Simulation summary

formula & space group & case & theory & remark & result & experiment \\
\hline
triclinic CsBi$_{2}$Br$_{7}$ & P-1 & Pb incorporated on the Bi sublattice (site 2 of 2), 1 out of 8 & HSE06 hybrid DFT & - & substitution energy 0.86 eV & - \\
La2Pd2Al3GaGe2 & C2 & - & r2SCAN meta-GGA & - & volume 19.7 Å³ per atom & - \\
tetragonal NbMo$_{2}$ & I4/mmm & - & HSE06 hybrid DFT & - & density of states within about 0.2 eV of the Fermi level 0.357 states/eV per atom; mean Fermi velocity 9.180 10⁵ m/s & - \\
tetragonal Ti$_{4}$PdS$_{8}$ & I-4m2 & neutral Pd-on-Ti antisite defect, 26-atom host supercell, chemical potentials taken from the elemental phases & optB88-vdW & doubtful: it includes the strain energy of another functional's geometry & defect formation energy 3.58 eV & - \\
orthorhombic In$_{5}$GaP$_{2}$Sb$_{4}$ & Pmm2 & Sn incorporated on the In sublattice (site 4 of 5), 1 out of 10 & GGA-PBEsol & - & theoretical gap between filled and empty levels 0.000 eV & - \\
monoclinic KSnH & P2$_{1}$/m & (010) surface plane, film 13.7 angstroms in thickness & sX-LDA & doubtful: it includes the strain energy of another functional's geometry & surface energy 0.48 J/m² & - \\
tetragonal CdSnS$_{2}$ & P4/mmm & neutral H interstitial defect, 32-atom host supercell, chemical potentials taken from the elemental phases & PET-OMat-S (machine-learned potential) & doubtful: it includes the strain energy of another functional's geometry & defect formation energy 1.27 eV & - \\
monoclinic BSF & P2$_{1}$/m & neutral F vacancy defect, 24-atom host supercell, chemical potentials taken from the elemental phases & r2SCAN+D3(BJ) & - & defect formation energy 5.88 eV & - \\
ScTeSe & Cmcm & P substituting for Te, 12.5% P & r2SCAN meta-GGA & - & density of states within about 0.4 eV of the Fermi level 0.188 states/eV per atom & - \\
tetragonal MoNi$_{2}$Si$_{2}$ & P4/mbm & (100) surface plane, film 13.4 angstroms in thickness & r2SCAN meta-GGA & - & density of states within about 0.2 eV of the Fermi level 0.438 states/eV per atom & - \\
monoclinic Hf$_{4}$ZrC$_{2}$N$_{3}$ & C2/m & (100) surface plane, film 9.3 angstroms in thickness & PET-OMAD-S (machine-learned potential) & - & surface energy 3.06 J/m² & - \\
monoclinic H$_{2}$MnAsO$_{5}$ & C2/c & neutral Mn vacancy defect, simulation box of 36 atoms & r2SCAN meta-GGA & not the ground state & net spin moment of the cell 9 μB; largest spin moment on one atom 2.845 μB & - \\
FeRuSrGe2 & I-4m2 & - & r2SCAN meta-GGA & - & density of states within about 0.4 eV of the Fermi level 0.458 states/eV per atom; spin polarisation near the Fermi level -15.00 %; largest spin moment on one atom 2.658 μB & - \\
wolframite-type gallium tantalate & P2/c & Ir incorporated on the Ta sublattice, 1 out of 4 & r2SCAN meta-GGA & - & theoretical widest gap near the Fermi level 1.769 eV; theoretical gap between filled and empty levels 0.115 eV & undoped GaTaO4 (P2/c): band gap 4.61 eV (powder, diffuse reflectance) \\
monoclinic ordered In$_{0.25}$Ga$_{0.25}$Al$_{0.5}$P$_{0.5}$Sb$_{0.5}$ & Cm & (010) surface plane, film 6.2 angstroms in thickness & r2SCAN meta-GGA & - & surface energy 0.55 J/m² & - \\
Hf3ZrRu4 & Pmmm & neutral Hf vacancy (site 2 of 2), 32-atom cell & r2SCAN meta-GGA & - & mean outward shift of the defect site's first shell of neighbours 0.068 Å; largest shift of a host atom 0.148 Å & - \\
rhombohedral Nb$_{2}$CSb & R-3m & neutral Nb vacancy defect, simulation box of 28 atoms & MGGAC & - & density of states within about 0.4 eV of the Fermi level 0.518 states/eV per atom & - \\
Ta3Ru & P4/mmm & - & r2SCAN meta-GGA & - & density of states within about 0.4 eV of the Fermi level 0.496 states/eV per atom & - \\
monoclinic ordered In$_{0.2}$Al$_{0.2}$Ga$_{0.6}$Sb & Cm & - & r2SCAN meta-GGA & - & energy of formation -0.23 eV per atom & - \\
hexagonal LaH$_{3}$O$_{3}$ & - & neutral H vacancy defect, simulation box of 28 atoms & GGA-PBEsol & - & net spin moment of the cell 1 μB; largest spin moment on one atom 0.710 μB & - \\
Nb4W5 & I4/mmm & (100) surface, 19.2 Å film & HSE06 hybrid DFT & - & work function 3.88 eV & - \\
Cs2BaZnCdS4 & Cm & - & MS-B86bl & doubtful & hole mass (harmonic mean over directions) 1.161 m_e & - \\
monoclinic Sc$_{3}$RhNi$_{2}$Si$_{2}$Ge & Pm & - & r2SCAN meta-GGA & - & density 5.849 g/cm³; mean distance to the nearest neighbour 2.541 Å; lattice constant a 6.382 Å; lattice constant b 3.854 Å; lattice constant c 6.383 Å; β of the conventional cell 119.0 ° & - \\
Ga4AlN2P3 & R3m & Si substituting for Ga (site 3 of 4), 1 in 12 & r2SCAN meta-GGA & - & lattice constant a 3.618 Å; lattice constant c 43.75 Å; mean distance from the doped site to its 4 nearest neighbours 1.935 Å; change in volume per atom 0.485 % & - \\
BaCo$_{2}$N$_{2}$ & - & (101) slab, ~8 Å thick, indexed on the ordered crystal's axes, outermost Co replaced by Cu & GGA-PBEsol & - & net moment 0.12 μB per atom & - \\
rhombohedral CoCuSn$_{4}$ & R-3m & (11-20) surface plane, film 4.4 angstroms in thickness & HSE06 hybrid DFT & - & work function 4.30 eV & - \\
Cs2MnF2Cl4 & I4/mmm & - & HSE06 hybrid DFT & - & volume 29.2 Å³ per atom & - \\
Fe5Pt3Pd2 & P4/mmm & (110) surface, 7.6 Å film & r2SCAN meta-GGA & - & surface energy 2.15 J/m² & - \\
tetragonal V$_{5}$Pt$_{4}$Ni & P4/mmm & (101) surface plane, film 10.5 angstroms in thickness & r2SCAN meta-GGA & - & mean distance to the nearest neighbour 2.532 Å; distance between the film's outermost nuclei 9.776 Å; shortest distance between two atoms 2.336 Å & - \\
tetragonal ordered GaAs$_{0.625}$Sb$_{0.375}$ & P-4 & neutral Sb-on-As antisite defect (site 1 of 4), simulation box of 32 atoms & HSE06 hybrid DFT & - & theoretical widest gap near the Fermi level 0.946 eV; theoretical gap between filled and empty levels 0.946 eV & - \\
tetragonal Ru$_{3}$NiAl$_{4}$ & I4/mmm & neutral Al vacancy defect, 32-atom host supercell, chemical potentials taken from the elemental phases & r2SCAN meta-GGA & - & defect formation energy 4.35 eV & - \\
cubic TiV$_{2}$Mo & F-43m & (110) surface plane, film 6.5 angstroms in thickness & r2SCAN meta-GGA & - & mean distance to the nearest neighbour 2.575 Å; distance between the film's outermost nuclei 4.356 Å; shortest distance between two atoms 2.474 Å & - \\